Calculated properties

MgZnO2 (#156), -2.4% uniaxial strain parallel to [11-20] / PET-OMAD-S (machine-learned potential) / mean atomic volume: 11.8 Å^3/atom
Ti3CoPd2Ge3 (#38) / MACE-MPA-0 (machine-learned potential) / mean atomic volume: 15.1 Å^3/atom
GdCoAgB2 (#119), under an applied pressure of 4 GPa / PBEsol / relative volume change: -2.297 %
Sr2CP2Cl2 (#12) / LDA / mean atomic volume: 25.2 Å^3/atom
Li2ClBr (#156), (0001) in-plane biaxial strain of -1% / revPBE+D3(BJ) / ε_s: 4.5
zinc blende CdS / PBE+D3(BJ) / formation enthalpy: -0.67 eV per atom [expt.: formation enthalpy -147.6 kJ/mol (powder, 298 K, oxide melt drop solution calorimetry)]
ZrTiN2Br2 (Pmm2) / PET-OMAD-S+D3(BJ) (machine-learned potential) / lowest ω_opt(Γ) (< 0 if imaginary): 55.45 cm⁻¹
NbNiCo2 (#123), cell parameters taken from NbRhCo2 / PBEsol / Drude plasma frequency for light polarized along c: 3.323 eV / mean ρ_0 × λ over crystal directions: 14.72 10⁻¹⁶ Ω m² / in-plane ρλ product: 13.48 10⁻¹⁶ Ω m² / bulk resistivity × MFP, c direction: 18.02 10⁻¹⁶ Ω m²
LaPb2NbO6 (#38) / PBE / conduction-band effective mass: 0.59 m₀
WAg (Pmma) / rev-vdW-DF2 / DOS near E_F (about ±0.2 eV): 0.723 states/eV per atom / Fermi-surface average of v_F: 4.314 10⁵ m/s
Sn3Ge3As8 (#166), under an applied pressure of 0.5 GPa / r²SCAN / computed band gap: 0.00 eV
CrMn2Sn (#225) / PBE (remark: doubtful) / mean atomic volume: 13.7 Å^3/atom
HgZn2O3 (#146), (0001) in-plane biaxial strain of +3.6% / vdW-DF-C09 / mean atomic volume: 13.9 Å^3/atom
MoSnTe4 (#187), cell parameters taken from MoVTe4 / rev-vdW-DF2 / mean distance to the closest neighbouring atom: 2.866 Å / mean distance d_avg of the 6 nearest atoms from the Sn site: 3.016 Å
BaCaZr2O6 (#121), cell parameters taken from BaSrZr2O6 / PBE / computed band gap: 3.59 eV
Sn5SSe5Te4 (P3m1) / SevenNet-l3i5 (machine-learned potential) (remark: doubtful: it includes the strain energy of another functional's geometry) / formation enthalpy: -0.22 eV per atom